Simulation summary

Task: estimate the PET-OMAD-S (machine-learned potential) result for TaNbC2 (space group Pmmn).
Answer: volume 11 Å3/atom

Task: estimate the PBEsol result for Zn2NaRbAs2 (space group P-3m1).
Answer: volume 24 Å3/atom

Q: What does HSE06+D3(BJ) give for W4Se3S3Te2 (space group P1)?
A: The volume is 19 Å3/atom.

Task: estimate the MACE-MPA-0 (machine-learned potential) result for TaBiO4 (space group Cm).
Answer: volume 16 Å3/atom
In experiments on TaBiO4 (Pnna), the volume is 13.72 Å³/atom (diffraction).

Task: estimate the SCAN+rVV10 result for Hf2TaZr (space group Fm-3m).
Answer: volume 20 Å3/atom

Q: What does SG4 give for Al2TaTi (space group P2/m)?
A: The volume is 17 Å3/atom.

Q: What does MACE-MPA-0 (machine-learned potential) give for GaPtBa (space group P4/nmm)?
A: The volume is 29 Å3/atom.

Task: estimate the rSCAN result for TaIrGe (space group F-43m) (-1% biaxial strain in the (110) plane).
Answer: volume 18 Å3/atom

Task: estimate the MACE-MPA-0 (machine-learned potential) result for Ag8ScZr (space group P4/m).
Answer: volume 18 Å3/atom

Task: estimate the r2SCAN result for CaCs2H2F2 (space group I4/mmm).
Answer: volume 23 Å3/atom

Q: What does r2SCAN give for RuV3 (space group Cmcm)?
A: The volume is 13 Å3/atom.

Q: What does SCAN give for PdRh2Ru (space group P4/mmm)?
A: The volume is 14 Å3/atom.

Q: What does PET-OMat-S (machine-learned potential) give for InSc2LaN4 (space group Pmmm)?
A: The volume is 14 Å3/atom.

Task: estimate the r2SCAN result for Ge2Sb2O (space group Cmc2_1).
Answer: volume 26 Å3/atom

Q: What does PBEsol give for Ru3Nb2Ti (space group P4/mmm)?
A: The volume is 15 Å3/atom.

Task: estimate the LDA result for wurtzite ZnO (space group P6_3mc).
Answer: volume 11 Å3/atom
As measured, ZnO (P63mc) has a volume of 11.90 Å³/atom (293 K, diffraction).